Computed values

r2SCAN run on TiCo (Pm-3m), +2% equibiaxial strain in (110), other strain components zero finished: net magnetic moment μ = 0.44 Bohr magnetons per atom
vdW-DF-cx run on Pb5STe4 (R-3m), +0.75% biaxial strain in the (11-20) plane finished: computed smallest direct gap = 0.743 eV
PBEsol run on Sc2MnAgC (P4/mmm) (remark: not the ground state; doubtful) finished: E_MAE (easy axis > 0) = -0.090 meV/atom, K_MCA (> 0 for an easy axis) = -0.940 MJ/m³
PBEsol run on potassium manganese trichloride (Pm-3m), ε_biax = -1% in the (111) plane (remark: doubtful) finished: electron effective mass m* = 2.52 m0
rVV10 run on C4H8N10O8 (P-1) finished: cell volume per atom = 9.7 Å3/atom; vs expt.: volume = 9.79 Å³/atom (296 K, diffraction)
r2SCAN run on BaBiPO6 (P312) finished: elastic stiffness coefficient c33 = 125.3 GPa, elastic stiffness coefficient c44 = 36.09 GPa, VRH Poisson's ratio = 0.319, longitudinal wave velocity of the polycrystalline aggregate = 5.184 km s⁻¹, polycrystalline transverse sound velocity = 2.672 km s⁻¹, Θ_D (elastic) = 364.1 K
PBEsol run on Fe5Ga (P4/mmm) finished: electronic density of states near the Fermi level (within about 0.2 eV) = 1.164 states/eV per atom, spin polarization near the Fermi level = -9.99 %, largest local magnetic moment (spin contribution) = 2.233 μ_B, E_MAE (easy axis > 0) = -0.020 meV/atom, K_MCA (> 0 for an easy axis) = -0.280 MJ/m³, orbital magnetic moment μ_L of the most magnetic species = 0.050 μ_B
PBEsol run on CdMn3Se2Te2 (R3m), at p = 2 GPa (remark: not the ground state) finished: cell volume per atom = 26.9 Å3/atom
HSE06 run on Ga2TeSe (Ima2) finished: computed smallest direct gap = 0.514 eV; vs expt.: GaTe0.5Se0.5 (alloy, monoclinic, C2/m): band gap = 1.8 eV (nanostructure, photoluminescence)
PBEsol run on SrO (P63/mmc), +2% biaxial strain in the (11-20) plane, other dimensions held finished: computed smallest direct gap = 2.857 eV; vs expt.: SrO (Fm-3m): smallest direct gap = 5.79 eV (at X, at an unstated temperature, by optical measurements, on a single crystal)
r2SCAN+D3(BJ) run on C18H12Cl4 (P-1) finished: cell volume per atom = 11.7 Å3/atom
MACE-MPA-0 (machine-learned potential) run on Cu6TaVTe8 (P-4m2), ε_biax = +3% in the (110) plane finished: E_strained − E_unstrained = 8.800 meV/atom, half-trace of the in-plane stress tensor (compression negative) = 1.688 GPa
PBEsol run on ZrCrAl6 (P4/mmm) finished: electronic density of states near the Fermi level (within about 0.2 eV) = 0.415 states/eV per atom, spin polarization near the Fermi level = 2.16 %, largest local magnetic moment (spin contribution) = 1.904 μ_B, E_MAE (easy axis > 0) = 0.007 meV/atom, K_MCA (> 0 for an easy axis) = 0.076 MJ/m³, orbital magnetic moment μ_L of the most magnetic species = -0.010 μ_B
PBEsol+U run on SrZnYTaO6 (F-43m) (remark: doubtful) finished: directional harmonic mean hole mass ⟨1/m_h*⟩⁻¹ = 0.686 m0
r2SCAN run on Sc2PbSb (Cmcm) finished: Θ_D (elastic) = 251.3 K
r2SCAN run on Cu2HgSiS3Se (Cm) finished: Θ_D (elastic) = 281.8 K
PET-OMat-S (machine-learned potential) run on MnCu2NiTe4 (P-42m) finished: G_VRH = 12.48 GPa, polycrystalline Young's modulus (Hill) = 31.21 GPa, maximum phonon frequency at Γ (simulation cell) = 226.6 cm^-1, VRH Poisson's ratio = 0.250, longitudinal wave velocity of the polycrystalline aggregate = 2.428 km s⁻¹, polycrystalline transverse sound velocity = 1.402 km s⁻¹
r2SCAN0 run on Cu2HgSnS3Se (Cm) finished: computed energy band gap = 1.39 eV
LDA run on PdSnSe3 (C2/m) finished: computed smallest direct gap = 0.760 eV
optPBE-vdW run on Sc8Pt4Cu2ZnCd (P2/m), ε_biax = -2.4% in the (001) plane finished: electronic density of states near the Fermi level (within about 0.4 eV) = 0.679 states/eV per atom
r2SCAN run on Ni6Al5Si (Cmmm) finished: formation energy per atom = -0.64 eV atom⁻¹
HSE06 run on SrLa2SnO6 (R3), +2% biaxial strain in the (0001) plane, other dimensions held finished: average nearest-neighbor distance = 2.209 angstrom, shortest La–neighbor distance in the first coordination shell = 2.364 angstrom, longest La–neighbour distance in the first coordination sphere = 2.628 angstrom
r2SCAN run on Zr4Si4Te2SeS (Aem2) (remark: doubtful: it includes the strain energy of another functional's geometry) finished: formation energy per atom = -1.05 eV atom⁻¹
GFN1-xTB (tight binding) run on Sn3Si5 (Pmm2) finished: Θ_D (elastic) = 287.9 K